According to DFT-PBE, a sheet of GeSSe (remark: doubtful) has a CBM depth below vacuum of 5.6 eV.
According to DFT (LDA), S8Sn3W (Imm2, no. 44) (with the lattice vectors of WMo3S8) has a DOS within ~0.4 eV of EF of 0.272 states/eV per atom.
According to MACE-MPA-0 (machine-learned potential), Al3B3N4P2 (P3m1, no. 156) (remark: doubtful: it includes the strain energy of another functional's geometry) has a formation energy of -0.2 eV/atom.
At the vdW-DF level, Nb8Ni2SiSn (P422, no. 89) shows a DOS within ~0.4 eV of EF of 0.874 states/eV per atom.
At the PBE+D3(BJ) level, BiSe3 (P4/mmm, no. 123) shows a formation energy of 0.2 eV/atom.
According to DFT-PBE, Ag5Ir5NaY (Cmm2, no. 35) (12 GPa) has a theoretical energy band gap of 0.0 eV.
At the DFT-PBE level, B2PN (P-4m2) shows an incompressibility of 221 GPa.
At the PBE+D3(BJ) level, Br2F2Ti (Cmmm, no. 65) shows an a of 3.911 Å, a cell length b of 16.06 Å, a c lattice constant of 3.907 Å, a density of 3.324 g/cm^3, an average nearest-neighbor distance ⟨dNN⟩ of 2.133 Å and a d_min(Ti–first shell) of 1.953 Å.
According to DFT-PBE, Ag3LiO6Rh2 (C2/m, no. 12) (uniaxial [001] strain of +1.5%) has an a of 5.295 Å, a cell length b of 9.127 Å, a c lattice constant of 6.635 Å, a density of 6.859 g/cm^3, an average nearest-neighbor distance ⟨dNN⟩ of 2.044 Å and a d_min(Rh–first shell) of 2.003 Å.
At the DFT-PBEsol level, cubic perovskite O3SnTi shows a shear modulus (VRH average) of 93.21 GPa, an E_Hill of 240.8 GPa, an elastic stiffness c11 of 322.5 GPa, an elastic stiffness c12 of 128.0 GPa and an elastic stiffness c44 of 90.59 GPa.
At the DFT-r2SCAN level, calcite-type BO3Sc shows a density of 3.439 g/cm^3, an average nearest-neighbor distance ⟨dNN⟩ of 1.528 Å, an a of 4.763 Å, a c lattice constant of 15.30 Å and an average nearest-neighbor distance at the 6-coordinate Sc site of 2.127 Å. When BO3Sc (R-3c) is measured, the density is 3.45 g/cm³ (calcite type) and a = 4.75, c = 15.27 Å (calcite type).
According to HSE03, an ultrathin sheet of MoTe4W (uniaxial strain of +6% parallel to the shortest primitive vector) has a VBM depth below vacuum of 5.1 eV.
According to DFT-PBE, AlO4P (P2_1, no. 4) (+1.5% biaxial strain parallel to (010)) has an a of 5.163 Å, a cell length b of 8.485 Å, a c lattice constant of 5.239 Å, a density of 2.027 g/cm^3, an average nearest-neighbor distance ⟨dNN⟩ of 1.573 Å and a d_min(Al–first shell) of 1.744 Å. In the lab, unstrained AlO4P (phase not stated) shows a density of 2.56 g/cm³ (specific gravity).
At the DFT-r2SCAN level, O4SiSn (R-3m, no. 166) (4 GPa) shows a dilatation ΔV/V of -3.183 %.
At the WC level, Ga3Al2P5 (Cm) (-2% uniaxial strain along [100]) shows a theoretical energy band gap of 1.2 eV.
According to PBE+D3(BJ), In2Te6Zn3 (P3m1, no. 156) (remark: without LO-TO splitting) has a top zone-centre optical mode of 206 1/cm.
At the PBEsol+D3 level, a sheet of CuSn3O4 (+1.5% uniaxial strain in its plane, at right angles to a shortest lattice vector) shows a net magnetization of 0.0 Bohr magnetons per atom.
According to PBE+D3(BJ), Ga2InSb3 (Imm2, no. 44) (-2% biaxial strain parallel to (001)) has a total energy per atom referenced to zero strain of 5.901 meV/atom and a ⟨σ∥⟩ (tension positive) of -1.513 GPa.
At the DFT-PBE level, an ultrathin sheet of Hf4PtS8SeTe (biaxially strained in plane by +0.75%) shows an average nearest-neighbor distance ⟨dNN⟩ of 2.541 Å, a thickness between the outermost atoms of 3.602 Å, a d_min(Se–first shell) of 2.653 Å and a longest Se–neighbour distance in the first coordination sphere of 2.721 Å.
According to DFT (LDA), BaLaSi4 (P2/m, no. 10) (remark: doubtful: it includes the strain energy of another functional's geometry) has a formation energy of -0.5 eV/atom.
At the DFT-r2SCAN level, BaO3Ti (I4/m, no. 87) (+2% biaxial strain in (001), no Poisson relaxation) shows an average nearest-neighbor distance ⟨dNN⟩ of 1.985 Å, a d_min(O–first shell) of 1.814 Å and a longest O–neighbour distance in the first coordination sphere of 1.989 Å.
According to rev-vdW-DF2, 2H-I2Pb (+3% biaxial strain in (0001), no Poisson relaxation) has an average nearest-neighbor distance ⟨dNN⟩ of 3.279 Å, a d_min(I–first shell) of 3.279 Å and a longest I–neighbour distance in the first coordination sphere of 3.279 Å.
According to HSE06@PBE, MgN2Si (P3m1, no. 156) (12 GPa) has a theoretical energy band gap of 3.4 eV. When MgN2Si (Pna21) at ambient pressure is measured, the band gap is 5.6 eV (X-ray emission and absorption).
At the DFT-PBEsol level, NbO5P (P4/nmm, no. 129) (shear strain of +6.75% between the [001] and [100] directions) shows a conduction-band effective mass of 1.55 m_e.
According to PET-MAD-S 1.6+D3(BJ) (machine-learned potential), zinc-blende GaSb (F-43m) (remark: without LO-TO splitting) has a top zone-centre optical mode of 227 1/cm. In the lab, it shows a highest zone-centre phonon of 225.6 cm⁻¹ (zinc blende, Raman scattering).
According to DFT-PBE, CsLaNb2O7 (P4/mmm) has a theoretical Eg^dir of 1.881 eV.
According to DFT-PBEsol, CoNiSi2Ti2 (Amm2, no. 38) (-1.5% biaxial strain parallel to (010)) has an atomic volume of 12 Å³/atom.
At the DFT-r2SCAN level, rock-salt LaSe shows an atomic volume of 28 Å³/atom. When it is measured, the volume is 27.65 Å³/atom (diffraction).
According to DFT-PBE, GeN4Si2 (Cc, no. 9) (uniaxial [010] strain of -0.5%) has a conduction-band effective mass of 0.44 m_e.
At the SevenNet-l3i5 (machine-learned potential) level, Ba2TaTiO6 (Fm-3m) shows an incompressibility of 144 GPa.
According to DFT (LDA), rock-salt BrTl (Fm-3m, no. 225) (uniaxial [001] strain of -1.2%) has a theoretical Eg^dir of 1.717 eV. In the lab, unstrained BrTl (Pm-3m) shows a smallest direct gap of 3.05 eV (optical).
According to PBE+U, F7NiTl4 (F-43m, no. 216) has a net magnetization of 0.1 Bohr magnetons per atom.